Computed values

Crystal, Symmetry, Case, Method, Remark, Result, experiment
LiCdInSe3, Cm, +2% biaxial strain in the (010) plane, HSE06, -, longest Cd–X distance (X = first-shell neighbor) 2.733 Å; relative change in the (010) interplanar spacing -1.294 %, -
AuSc2Mg2, I4/mmm, -, PET-OMat-S (machine-learned potential), -, lowest zone-centre optic mode frequency (negative when imaginary) 78.37 cm⁻¹, -
ReVZr2Ge2, P-4m2, -, PBEsol+DMFT, -, largest persistent d-electron local moment in the paramagnet 0.205 μ_B; maximum short-time (τ = 0) d-shell moment 1.776 μ_B; quasiparticle mass enhancement 1.080, -
CuClI, P-1, uniaxially strained by -0.75% along [100], OFR2, -, computed VBM–CBM gap 0.00 eV, -
hexagonal YSF, -, -, HSE06, -, computed VBM–CBM gap 3.61 eV, -
low-temperature monoclinic BiBaO3, P2_1/c, (001) in-plane biaxial strain of +2%, PET-OMAD-S (machine-learned potential), -, mean atomic volume 16.8 Å3/atom, unstrained BiBaO3 (P21/c): volume 16.36 Å³/atom (diffraction)
MnBa3O4, R-3c, -, PBEsol, -, largest single-site spin moment (m_max) 2.584 μ_B, -
ordered In0.6Al0.4As0.4Sb0.6, R3m, -, PET-OMAD-S (machine-learned potential), -, Debye temperature Θ_D from the average sound velocity 228.3 K, -
InPdCoHf, P4_2/mmc, -, PBEsol+DMFT, -, largest persistent d-electron local moment in the paramagnet 0.605 μ_B; maximum short-time (τ = 0) d-shell moment 1.513 μ_B; quasiparticle mass enhancement 1.898, -
CaGe2P2, R-3m, +1.6% biaxial strain in the (0001) plane, PET-MAD-S 1.6 (machine-learned potential), -, E_strain 4.095 meV atom⁻¹; avg. in-plane stress (+ = tension) 1.917 GPa, -
Cs3SO4Cl, P-43m, -, HSE06, -, computed VBM–CBM gap 5.33 eV, -
NiK4O4, C2/m, FM spin arrangement, rev-vdW-DF2, -, average DOS within approximately ±0.4 eV of the Fermi level 0.665 states/eV per atom; spin polarization near the Fermi level -80.51 %; largest single-site spin moment (m_max) 0.812 μ_B, -
RbSbV2O6, I-42m, -, PET-OMat-S (machine-learned potential), without LO-TO splitting, highest Γ-point phonon frequency 753 cm⁻¹, -
AlNi2Nb, P4/mmm, -, OFR2, doubtful, mean magnitude of the group velocity on the Fermi surface 4.358 10⁵ m/s, -
PtVNb2, P4_2/mmc, magnetic moments reversed on every other (100) plane, HSE06, doubtful, energy difference E − E_FM (reference initialized as FM) 16.79 meV per V atom, -
OsCoYGe2, I-4m2, -, MACE-MPA-0 (machine-learned potential), without LO-TO splitting, highest Γ-point phonon frequency 257 cm⁻¹, -